First-principles data

| compound | space group | theory | V/N [Å3/atom] | measured |
|---|---|---|---|---|
| tetragonal Mn8Rh | No. 139 | DFT-r2SCAN | 14.6 | - |
| tetragonal Ba3Sc2O5I2 | No. 139 | HSE06+D3 | 20.1 | - |
| tetragonal Cu2GaBSe4 | No. 82 | r2SCAN+rVV10 | 19.1 | - |
| hexagonal Ni2TiSi | No. 194 | DFT-r2SCAN | 12.3 | - |
| NdGaSb2 | I-42d | r2SCAN+rVV10 | 26.4 | - |
| orthorhombic AuAlTe2 | No. 72 | r2SCAN+rVV10 | 29.3 | - |
| LaLu(PO4)2 | I-4m2 | DFT-HSE06 | 12.7 | - |
| NaCl-type SrTe | - | DFT-HSE06 | 37.6 | - |
| tetragonal NaTaN2 | No. 122 | DFT-r2SCAN | 15.6 | - |
| CeB2C | R-3m | DFT-r2SCAN | 11.9 | volume = 11.85 Å³/atom (diffraction) |
| hexagonal Ti5Si3C | No. 193 | DFT-r2SCAN | 13.8 | - |
| Ca3Bi4 | Cmcm | DFT-r2SCAN | 32.5 | - |
| monoclinic BaCu(SeO3)2 | No. 15 | r2SCAN+U | 16.6 | volume = 16.47 Å³/atom (diffraction) |
| γ-P3N5 | - | DFT-r2SCAN | 9.4 | volume = 9.25 Å³/atom (diffraction) |
| portlandite Ca(OH)2 | - | optB86b-vdW | 10.7 | volume = 10.84 Å³/atom (83 K, diffraction) |
| MgZrO3 | R3c | DFT-r2SCAN | 11.5 | - |
| Cd4Te3S | R3m | DFT-HSE06 | 32.7 | - |
| monoclinic Lu2V2O7 | No. 12 | DFT-r2SCAN | 13.9 | - |
| tetragonal In2S3 | - | DFT-r2SCAN | 24.1 | volume = 23.49 Å³/atom (293 K, diffraction) |
| SnAsN3 | P21 | DFT-HSE06 | 15.2 | - |
| KTbCdTe3 | Cmcm | r2SCAN+rVV10 | 33.8 | - |
| orthorhombic YTe5 | No. 63 | r2SCAN+D4 | 36.5 | - |
| trigonal CuMn2O6 | No. 162 | DFT-r2SCAN | 9.3 | - |
| InGaN2 | I-42d | r2SCANh | 13.2 | - |
| monoclinic Zr2RhCu | No. 11 | r2SCAN+rVV10 | 17.7 | - |
| monoclinic Ba3Mo2O9 | No. 15 | HSEsol | 13.8 | - |
| orthorhombic Tl2SnO3 | No. 62 | r2SCANh | 17.4 | - |
| orthorhombic Lu2Te3 | No. 70 | HSEsol | 32.2 | - |
| trigonal NaC6O3N3H15Br | No. 159 | HSE06+D3 | 8.4 | volume = 8.61 Å³/atom (153 K, diffraction) |
| Ni4Al3Ge | R-3m | DFT-r2SCAN | 11.8 | - |
| Mg4ZrPd15 | P4/mmm | DFT-r2SCAN | 15.4 | - |
| NbMn2Ni9 | P4/mmm | DFT-r2SCAN | 11.5 | - |